{"formula": "rhombohedral Mn7CoO12", "sg": "R-3, #148", "xc": "PBE+U", "formation energy [eV per atom]": -1.80}
{"formula": "L12 MgAg3", "case": "biaxial ε_∥ = +1%, (001) plane", "lab value": "unstrained MgAg3 (Pm-3m): volume 17.34 Å³/atom (diffraction)", "xc": "PBEsol", "mean atomic volume [Å3/atom]": 17.1}